Computed values

Compound; Space group; System; Functional; Remark; Result; experimental value
otherwise Cl-covered Si(001)-2×1; -; reaction H* + H* → H2(g) (recombinative desorption) at the two atoms of one dimer (Si-H and Si-H), 2.36 nm² cell; r2SCAN+rVV10; this method missed its lab check on barriers; "activation barrier 2.67 eV; barrier for the back reaction of the adsorbed products 0.47 eV"; -
pristine β-Si3N4(0001); -; "band of the antisymmetric deformation of CH3 bonded to N (the lower in wavenumber of 2 such; one mode per cell) at the reacting site after the step Hf(NEtMe)4 → Hf(NEtMe)3* + NEtMe*, 1.5 nm² cell"; PBEsol; "such values missed their lab check in r2SCAN+rVV10; the product may have lower forms"; harm. freq. 1325 cm⁻¹; -
Ir(acac)3* → Ir(CH3C(O)CC(CH3)O)(acac)2* + H* on Ir(211); -; acac: acetylacetonate; RPBE//rev-vdW-DF2; -; "activation energy (Ea) relative to the adsorbed reactant state 1.73 eV; saddle-point energy with respect to the gaseous reactant 1.39 eV"; -
Sc interstitial in a-SiO2; -; Fermi level at mid-gap; DD-PBE0 on r2SCAN geometries; "not checked against measurements; a learned potential made the glass"; most stable charge state 1 e; -
Li2AgSn; F-43m; -; PBEsol; -; lattice parameter along the a axis 6.4824 Å; a = 6.552 Å (Li2EX series)
gas-phase reaction Sn(NHMe)4 → SnH(NHMe)3 + HN=CH2; -; -; PBE0-D3(BJ); not checked against measurements; "reaction enthalpy at 298 K 119.5 kJ mol⁻¹; entropy of reaction at 298 K and 1 bar 172 J/(mol K)"; -
vacuum-separated HfO2 (101) slab containing 8 cation planes and constructed from the non-centrosymmetric orthorhombic structure (space group Pca2_1); -; polar axis c, with 3 × (O added as a peroxide) on each face per 36 Å² cell; r2SCAN+rVV10; "not checked against measurements; it may have no barrier to the lower form; only metastable"; "effective coordination number (ECoN) of cation layer 7 from the positive polar face 6.6; effective coordination number (ECoN) of cation layer 8 from the positive polar face 6.9"; -
gas-phase dissociative electron attachment e⁻ + Ge(OH)(hfac) → Ge(OH)⁻ + hfac; -; hfac: hexafluoroacetylacetonato; ωB97M-V//ωB97X-D3(BJ); not checked against measurements; 0 K thermochemical threshold energy 3.67 eV; -